{"formula": "BaCaAl2O5", "sg": "Cm", "case": "on the lattice of SrCaAl2O5", "xc": "sX-LDA", "calculated energy gap [eV]": 3.98}
{"formula": "Au4CoGa", "sg": "Cmmm", "xc": "MACE-MPA-0 (machine-learned potential)", "E_form [eV/atom]": 0.02}
{"formula": "Fe3Pd", "sg": "Immm", "xc": "PET-OMat-S (machine-learned potential)", "modulus of rigidity (Hill average) [GPa]": 52.10, "Young's modulus (Voigt–Reuss–Hill average) [GPa]": 141.0, "polycrystalline Poisson's ratio ν (Hill average)": 0.353, "longitudinal acoustic velocity (polycrystalline average) [km/s]": 5.106, "polycrystalline shear wave velocity [km/s]": 2.431, "Debye characteristic temperature from elastic data [K]": 347.1}
{"formula": "Y2Ni3ZnGe4", "sg": "P-4m2", "case": "at 8 GPa", "xc": "DFT-PBEsol", "atomic volume [Å³/atom]": 15.1}
{"formula": "MoCo3Pt2Ni2", "sg": "P-4m2", "case": "at 4 GPa", "xc": "DFT-r2SCAN", "density of electronic states g(E) within roughly 0.2 eV on either side of the Fermi level [states/eV per atom]": 0.835, "degree of spin polarisation around E_F [%]": -35.85, "maximum local spin moment [μB]": 2.017}
{"formula": "VSi2C3", "sg": "#36", "xc": "PBEsol+DMFT", "calculated energy gap [eV]": 0.00}
{"formula": "CsHgNO3Cl2", "sg": "P63/mmc", "xc": "HSE06+BSE", "binding energy of the lowest zero-momentum exciton [eV]": 3.135}
{"formula": "C6H4F8N2O6", "sg": "#2", "case": "at 2 GPa", "xc": "HISS", "calculated energy gap [eV]": 7.21}
{"formula": "Ta4As5", "sg": "#87", "xc": "DFT-r2SCAN", "density of electronic states g(E) within roughly 0.2 eV on either side of the Fermi level [states/eV per atom]": 0.473}
{"formula": "Co5Al4Si", "sg": "#123", "xc": "HISS", "remark": "doubtful", "atomic volume [Å³/atom]": 11.1}
{"formula": "Y4HfNi5", "sg": "#123", "xc": "MACE-MPA-0 (machine-learned potential)", "C44 [GPa]": 20.32, "polycrystalline Poisson's ratio ν (Hill average)": 0.347, "longitudinal acoustic velocity (polycrystalline average) [km/s]": 4.115, "polycrystalline shear wave velocity [km/s]": 1.991, "Debye characteristic temperature from elastic data [K]": 249.7}
{"formula": "La4Al2O", "sg": "I4/mmm", "case": "on the lattice of La4Ga2O", "xc": "DFT-r2SCAN", "density of electronic states g(E) within roughly 0.2 eV on either side of the Fermi level [states/eV per atom]": 0.716}
{"formula": "C20H14N2", "sg": "#2", "case": "at 3 GPa", "xc": "HSE06+D3", "atomic volume [Å³/atom]": 7.9, "expt.": "C20H14N2 (P-1) at ambient pressure: volume 9.23 Å³/atom (293 K, diffraction)"}
{"formula": "CoPt2Ni5", "sg": "Cmmm", "xc": "OFR2", "remark": "doubtful: it includes the strain energy of another functional's geometry", "E_form [eV/atom]": -0.06}
{"formula": "ScNi2TaO6", "sg": "#146", "xc": "DFT-PBEsol", "Debye characteristic temperature from elastic data [K]": 490.0}
{"formula": "Hf2MoS6", "sg": "#148", "case": "at 2 GPa", "xc": "r2SCAN+rVV10", "degree of spin polarisation around E_F [%]": 99.46, "maximum local spin moment [μB]": 1.606}
{"formula": "Ca3NiMnO6", "sg": "#167", "case": "biaxial ε_∥ = -1.2%, (11-20) plane", "xc": "DFT-PBEsol", "remark": "not the ground state", "strong-absorption onset (α = 10 μm⁻¹) [eV]": 2.870, "R at 589 nm [%]": 19.03, "refractive index n (λ = 589 nm)": 2.538, "extinction coefficient κ (λ = 589 nm)": 0.143, "refractive index n (λ = 193 nm)": 1.982, "extinction coefficient κ (λ = 193 nm)": 1.040}
{"formula": "RaAs2O6", "sg": "#162", "case": "uniaxially strained by +1.6% along [1-100]", "xc": "DFT-HSE06", "atomic volume [Å³/atom]": 14.1}
{"formula": "ZrMn6GaSn5", "sg": "#187", "xc": "DFT-r2SCAN", "magnetic moment [Bohr magnetons per atom]": 1.60}
{"formula": "USnS", "sg": "#129", "xc": "DFT-PBEsol", "bulk modulus B [GPa]": 92}
{"formula": "Cs3AuGe4", "sg": "#59", "case": "uniaxially strained by -1.5% along [010]", "xc": "DFT-r2SCAN", "lattice parameter along the a axis [Å]": 7.290, "cell parameter along the b axis [Å]": 12.96, "cell length c [Å]": 6.168, "density [g/cm^3]": 5.051, "mean nearest-neighbor separation [Å]": 2.962, "shortest Ge–neighbor distance in the first coordination shell [Å]": 2.545, "expt.": "Cs3AuGe4 (Pmmn): a = 7.179, b = 12.993, c = 6.122 Å (on the paper's own axes)"}
{"formula": "YMn3Zn9", "sg": "#12", "xc": "DFT-HSE06", "remark": "not the ground state", "magnetic moment [Bohr magnetons per atom]": 0.91}
{"formula": "BaCrS2", "sg": "#129", "case": "(001) in-plane biaxial strain of +3%, no out-of-plane cell relaxation", "xc": "DFT-PBEsol", "magnetic moment [Bohr magnetons per atom]": 1.00}
{"formula": "Ti6C5S", "sg": "#12", "case": "at 3 GPa", "xc": "DFT-r2SCAN", "atomic volume [Å³/atom]": 10.8}